| Compound | Space group | Case | Theory | Remark | Result | experiment |
|---|---|---|---|---|---|---|
| PdAuBi3 | P21/m | - | DFT-r2SCAN | - | theoretical density 11.96 g/cm3; formation energy with respect to competing phases 64 meV per atom; energy of cohesion 2.95 eV atom⁻¹; total density of states (TDOS) at E_F 0.43 per eV per atom | - |
| CuNbWO6 | R3 | - | r2SCAN+U | - | magnetic moment 0.00 μB/atom | - |
| Ti2Sn2WMoO14 | P-1 | - | DFT-HSE06 | - | theoretical E_g (direct) 3.05 eV; theoretical band gap with SOC 3.05 eV | - |
| Mg11CdZn12O24 | Pm | - | r2SCAN+rVV10 | - | electron effective mass m* 0.30 m_e | - |
| monoclinic Cs2VSe3(11-1) surface | C2/m | slab: large | the study of adsorption in HSE06 (starting from r2SCAN+rVV10's structures) | - | energy of hydrogen adsorption with the Heyd–Scuseria–Ernzerhof (HSE06) functional 0.02 eV | - |
| B3 BeTe | - | - | G0W0 from r2SCAN | - | theoretical difference between the direct and fundamental G0W0 band gaps without excitonic effects 1.84 eV | - |
| LuRhO3 | Pnma | - | DFT-r2SCAN | - | bulk modulus 211 GPa | - |
| hexagonal MgHf12InGe4C6 | P-6 | - | DFT-r2SCAN | - | E_form -0.81 eV atom⁻¹ | - |
| AlZrTe3Cl | P-3m1 | - | r2SCAN+D4 | - | magnetic moment 0.00 μB/atom | - |
| hexagonal TiTaAuN | P63mc | - | DFT-r2SCAN | - | magnetic moment 0.00 μB/atom | - |
| monoclinic Cs11La13N2Se6S17 | Pm | - | DFT-r2SCAN | - | E_form -2.08 eV atom⁻¹ | - |
| Ti3TaO3N | P-62m | - | DFT-r2SCAN | - | magnetic moment 0.00 μB/atom | - |
| trigonal Pb7EuTh8Cl48 | P-3 | - | r2SCAN+rVV10 | - | modulus of rigidity (G) 8 GPa; Young's modulus (Y) 21 GPa | - |
| PdAu6Cd | I4/mmm | - | DFT-r2SCAN | - | magnetic moment 0.00 μB/atom | - |
| Ba2CaWO6 | Fm-3m | - | DFT-r2SCAN | - | E_form -3.07 eV atom⁻¹ | - |
| CrZr31O15N33 | P1 | neutral N vacancy, N-rich | DFT-r2SCAN | - | E_form 0.63 eV | - |
| Mn2Co3Ga | P-3m1 | - | DFT-r2SCAN | - | bulk modulus 171 GPa | - |
| triclinic AlMo6S8 | P1 | - | DFT-PBEsol | - | E_form -0.79 eV atom⁻¹ | - |
| monoclinic Rb2Zn2ThSeS4 | C2/c | - | DFT-r2SCAN | - | E_form -1.49 eV atom⁻¹ | - |
| rhombohedral CoMnAl2O6 | R3 | - | r2SCAN+U | - | magnetic moment 0.00 μB/atom | - |
| CaTe2O7 | Imma | - | DFT-HSE06 | - | theoretical E_g (direct) 2.63 eV | - |
| rhombohedral TlBa2F5 | R3m | - | r2SCAN+rVV10 | - | volume per atom 21.1 Å³ per atom | - |
| trigonal Cs2Cu3Au3S4(11-21) surface | P-3m1 | - | r2SCAN+rVV10 | may be polar | surface energy σ 0.64 J m-2 | - |
| hexagonal Ti3S4 | P63/m | - | DFT-r2SCAN | - | volume per atom 18.9 Å³ per atom | - |
| monoclinic MoO3 | P2/c | - | DFT-r2SCAN | - | volume per atom 13.5 Å³ per atom | MoO3 (Pnma): volume = 12.68 Å³/atom (diffraction) |
| hexagonal SrPd2Sn(10-13) surface | P63/mmc | - | DFT-r2SCAN | - | surface energy σ 0.92 J m-2 | - |
| rhombohedral Ge2O3 | R-3c | - | DFT-r2SCAN | - | volume per atom 16.9 Å³ per atom | - |
| CaAlSnN3 | Pmc21 | - | DFT-HSE06 | - | E_form -0.75 eV atom⁻¹ | - |
| orthorhombic CsCuThTe3 | Cmcm | - | DFT-HSE06 | - | theoretical E_g (direct) 1.84 eV; theoretical band gap with SOC 1.60 eV | - |
| MgCdSi2As4 | I-4 | interstitial H | the study of a defect (r2SCAN+rVV10, against HSE06's band edges) | - | defect formation energy at mid-gap under the most favorable growth conditions 1.74 eV | - |
| RbHgF3 | Pnma | - | DFT-HSE06 | - | theoretical E_g (direct) 2.58 eV; theoretical density 6.13 g/cm3; formation energy with respect to competing phases -18 meV per atom | - |
| orthorhombic Pb12Ti11RuO35F | Fmm2 | - | DFT-r2SCAN | - | E_form -2.44 eV atom⁻¹ | - |